{"compound": "KSiHSe", "space_group": "C2/m", "method": "DFT-r2SCAN", "total magnetic moment per atom [Bohr magnetons per atom]": 0.00}
{"compound": "KSbO2", "space_group": "C2/c", "method": "G₀W₀@r2SCAN (with r2SCAN's spin-orbit coupling added)", "minimum vertical band gap from one-shot GW with spin-orbit coupling [eV]": 3.77, "smallest vertical gap minus band gap by single-shot GW including spin-orbit effects [eV]": 0.00}
{"compound": "Rh/Rh(100) at 700 K and 3 ML/s", "method": "DFT-PBE", "intralayer diffusion barrier [eV]": 0.912, "step-down barrier E_down [eV]": 1.21}
{"compound": "Zr2GeAs3", "space_group": "Pmc2_1", "system": "(0 1 1) face", "method": "RPBE", "hydrogen adsorption energy calculated with the RPBE functional [eV]": -0.48}
{"compound": "LiMgAs", "space_group": "F-43m", "method": "r2SCAN+rVV10", "total magnetic moment per atom [Bohr magnetons per atom]": 0.00}
{"compound": "Ni5Al", "space_group": "P2/m", "method": "DFT-PBE", "formation energy [eV per atom]": -0.21}
{"compound": "LiCl", "space_group": "Fm-3m", "method": "HSE06+D3", "calculated E_g [eV]": 8.20, "observed": "band gap = 9.4 eV"}
{"compound": "ε-Ag3Sn", "space_group": "Pmmn", "system": "(0 0 1) face, differently terminated", "method": "DFT-r2SCAN", "work function φ [eV]": 4.30}